First-principles data

crystal & space group & theory & result & observed \\
\hline
CaNi4Sb2 & I4/mcm & r2SCAN, with independent particles & k (film, λ = 365 nm) 2.08; 365 nm refractive index (RI) of the film 2.35 & - \\
cubic ordered Cd₀.₂₅Zn₀.₇₅S & P-43m & HSE06 hybrid DFT & calculated smallest direct band-gap energy Eg,dir 2.94 eV & Cd0.25Zn0.75S (alloy, P63mc): band gap 3.2 eV (film, optical absorption) \\